Calculated properties

r²SCAN+D3(BJ) predicts that a neutral Cl vacancy in TiClI2 in Cmcm (32-atom cell) (remark: doubtful) has a total magnetic moment per cell of 9 μ_B.

mBEEF gives a substitutional Li impurity at the Al site in AlTi2N MAX phase (1/8 substitution) (remark: doubtful: it includes the strain energy of another functional's geometry) a ΔE_sub of 1.65 eV.

r²SCAN+D3(BJ) gives a substitutional Na impurity at the Mg site in MgBrAt in C2/m, monoclinic (1/12 substitution) (remark: doubtful: the moment doesn't fit the electron count, so bands are partly filled on this k-mesh) a calculated largest Eg near the Fermi energy of 3.120 eV and a calculated energy separation between the highest filled and lowest empty states of 0.000 eV.

r²SCAN predicts that the Ba-Pt-Al compound Ba2Pt2Al3 in C2/m, monoclinic has a calculated density of 7.351 g/cm3, an average nearest-neighbor distance ⟨dNN⟩ of 2.783 angstrom, a length of lattice vector a of 12.29 angstrom, a cell length b of 4.212 angstrom, a c lattice constant of 7.814 angstrom and a lattice parameter β (conventional cell) of 123.6 °.

BEEF-vdW gives a nanosheet of hafnium tantalum telluride (Hf2TaTe6) in C2/m, monoclinic (number of layers: 1) a work function Φ of 4.77 eV.

r²SCAN+D3(BJ) gives a substitutional Bi impurity at the Ti site in titanium sulfide (TiS3) in P21/m, monoclinic (1/8 substitution) a length of lattice vector a of 5.015 angstrom, a cell length b of 3.486 angstrom, a c lattice constant of 8.962 angstrom, an average distance from the dopant site to its 8 nearest neighbors of 2.837 angstrom and a volume change per atom of 5.590 %.

MACE-MPA-0 (machine-learned potential) predicts that a neutral vacancy on the Ti sublattice (site 3 of 3) in titanium ruthenium antimonide (Ti5Ru6Sb) in Immm, orthorhombic (24 atoms per supercell, pure elements as reference) has a defect formation enthalpy ΔHf of 3.24 eV.

r²SCAN predicts that the Sc-Zr-Ag compound Sc2Zr2Ag in I4/mmm, tetragonal has an electronic density of states near the Fermi level (within about 0.2 eV) of 1.207 states/eV per atom.

r²SCAN gives a (110) surface slab of Hf-Mo-Ru compound Hf3MoRu2 (t ≈ 11 Å, outermost Ru atoms replaced with Fe) (remark: doubtful) a net magnetic moment μ of 0.38 μ_B/atom.

DFT-LDA predicts that a substitutional N impurity at the S site (4-fold site) in palladium sulfide (Pd3S8) in R-3, rhombohedral (1/24 substitution) (remark: doubtful: it includes the strain energy of another functional's geometry) has a ΔE_sub of 1.19 eV.

MACE-MPA-0+D3(BJ) (machine-learned potential) gives Mg5HgO6 in C2/m a bulk modulus B of 151 GPa.

r²SCAN+SOC predicts that the (11-20) surface of Hf4AuSnN2 in P-6m2 (6.5 Å film) has an electronic density of states near the Fermi level (within about 0.2 eV) of 0.532 states/eV per atom.

mBEEF predicts that magnesium zinc selenide (Mg4ZnSe5) in I-4m2, tetragonal has a calculated electronic band gap of 3.17 eV.

r²SCAN predicts that a nanosheet of zirconium tantalum tin selenide (ZrTaSn2Se8) in P2/m, monoclinic (2 ML) (remark: doubtful: the cells may differ in a second way, such as a distortion that only some of them made, so their differences needn't come from the stated change) has a work function Φ of 5.57 eV.

DFT-LDA gives Al2MgSe2S2 in C2, monoclinic an average volume per atom of 22.3 Å^3/atom.

MACE-MPA-0 (machine-learned potential) gives the Pt-Pd-Sn compound Pt2Pd8Sn in C2/m, monoclinic a shear modulus (VRH average) of 49.40 GPa, a polycrystalline Young's modulus (Hill) of 134.9 GPa, a polycrystalline Poisson's ratio ν (Hill average) of 0.366, a longitudinal acoustic velocity (polycrystalline average) of 4.237 km s⁻¹, a transverse sound velocity vt of the polycrystalline aggregate of 1.948 km s⁻¹ and a θD^el of 260.6 K.

GGA-PBEsol gives scandium indium sulfide (ScInS2) in P63/mmc, hexagonal a bulk modulus B of 54 GPa.

HSE gives a (010) slab of Sc5Sb4Se in Immm, orthorhombic (thickness t = 8.6 Å) a work function Φ of 3.66 eV.

DFT-LDA gives the (110) surface of TiNbMnRu in F-43m (8.6 Å film) an electronic density of states near the Fermi level (within about 0.2 eV) of 0.933 states/eV per atom.

r²SCAN predicts that hafnium zirconium carbide (Hf3Zr2C5) in I4/mmm, tetragonal has a length of lattice vector a of 3.302 angstrom, a c lattice constant of 23.34 angstrom, a calculated density of 10.15 g/cm3, an average nearest-neighbor distance ⟨dNN⟩ of 2.325 angstrom and a closest atom–atom distance of 2.309 angstrom.

PET-OMat-S (machine-learned potential) predicts that a substitutional Hf impurity at the U site in uranium rhenium boride (UReB4) in Cmmm, orthorhombic (1/4 substitution) has a ΔE_sub of 0.05 eV.

HSE gives a (100) slab of CoBa2B2O6 in C2/m, monoclinic (thickness t = 8.3 Å) (remark: not the ground state) a net magnetic moment μ of 0.27 μ_B/atom.

MS1 predicts that a (100) slab of Al2PAs in Pmn21, orthorhombic (thickness t = 5.9 Å) has an ionization energy of 5.84 eV.

r²SCAN gives AgC2N3 in Pnma, orthorhombic a length of lattice vector a of 16.08 angstrom, a cell length b of 3.505 angstrom and a c lattice constant of 6.200 angstrom. In experiments on AgC2N3 (Pnma), a = 16.133, b = 3.612, c = 5.983 Å (diffraction, on the paper's own axes).

r²SCAN predicts that a neutral vacancy on the Co sublattice (next to 4 Fe, 5 Ni and 3 Pt) in Fe-Co-Pt-Ni compound Fe3Co2Pt3Ni4 in Pm, monoclinic (24 atoms per supercell, pure elements as reference) (remark: doubtful: it includes the strain energy of another functional's geometry) has a defect formation enthalpy ΔHf of 1.52 eV.

HSE predicts that a (010) slab of Pd2AsTe in P21/c, monoclinic (thickness t = 6.4 Å) has a work function Φ of 5.04 eV.

HSE12s gives Ca2ScAg3 in P4/mmm an elastic constant C33 of 71.26 GPa, an elastic constant C44 of 14.80 GPa and a polycrystalline Poisson's ratio ν (Hill average) of 0.334.

GGA-PBEsol gives the (100) surface of LiFeCl4 in I-4 (8.4 Å film) an ionization energy of 7.45 eV.

GGA-PBEsol predicts that a substitutional Pb impurity at the As site (next to 1 As, 2 Co and 1 Fe) in iron cobalt arsenide (FeCoAs4) in P2/m, monoclinic (1/16 substitution) (remark: doubtful: the average over energy may be far from the value at the Fermi level itself, and can even change the other way) has an electronic density of states near the Fermi level (within about 0.4 eV) of 0.419 states/eV per atom.

HISS gives a nanosheet of niobium telluride (NbTe2) in P63/mmc, hexagonal (number of layers: 1) a work function Φ of 4.80 eV.

MACE-MPA-0 (machine-learned potential) predicts that zirconium titanium nickel germanide (ZrTi2Ni4Ge4) in Imm2, orthorhombic has an average volume per atom of 14.4 Å^3/atom.

r²SCAN predicts that Ga substituting for Zn (11-fold site) in Ir2AuZn4 in Cmmm (1 in 16) has a length of lattice vector a of 5.894 angstrom, a cell length b of 8.563 angstrom, a c lattice constant of 4.263 angstrom, an average distance from the dopant site to its 11 nearest neighbors of 2.779 angstrom and a volume change per atom of 0.211 %.